Simulation summary

Crystal	Space group	Method	Remark	Formation energy per atom [eV per atom]	measured
NaTlHg2Sb2	P-3m1	r2SCAN meta-GGA	-	-0.16	-
Ti2Fe3Al	P4/mmm	PET-OMat-S (machine-learned potential)	-	-0.42	-
CoRh2Pd2	I4/mmm	MACE-MPA-0 (machine-learned potential)	-	0.03	-
lead selenide Pb₃Se₄	C2/m, No. 12	HSE06 hybrid DFT	doubtful: it includes the strain energy of another functional's geometry	-0.33	-
scandium aluminum tantalum oxide ScAlTa₂O₈	I4̄, No. 82	HSE06 hybrid DFT	doubtful: it includes the strain energy of another functional's geometry	-3.13	-
Y3PSb2	P-3m1	HSE06 hybrid DFT	-	-1.52	-
NiSi	C2/c	r2SCAN meta-GGA	-	-0.28	NiSi (Pnma): formation enthalpy = -86.3 kJ/mol
NSiY₃	Cmcm, No. 63	TM	doubtful: it includes the strain energy of another functional's geometry	-1.09	-